Calculated properties

DFT-HSE06 gives N substituting for O (next to 2 Al and 2 In) in indium aluminum oxide (InAlO3) (space group R32) (1 in every 24 substituted) (remark: doubtful) a calculated largest energy gap near the Fermi level of 2.360 eV.

DFT-r2SCAN predicts that a (110)-oriented intermetallic CoNiAl2 surface (space group P4/mmm) (thickness t = 10.2 Å) has an average DOS within approximately ±0.2 eV of the Fermi level of 0.441 states/eV per atom, a spin polarisation near the Fermi level of 13.45 % and a maximum local spin moment of 1.073 Bohr magnetons.

DFT-PBEsol predicts that a (110)-oriented intermetallic Ni3In2Bi2 surface (space group C2/m) (thickness t = 11.9 Å) has an average DOS within approximately ±0.2 eV of the Fermi level of 0.583 states/eV per atom.

HSE06@PBE predicts that 2H beta-GaSe has a calculated largest energy gap near the Fermi level of 1.568 eV and a calculated occupied-unoccupied gap of 1.568 eV. When it is measured, the band gap is 2.01 eV (295 K, photoluminescence peak).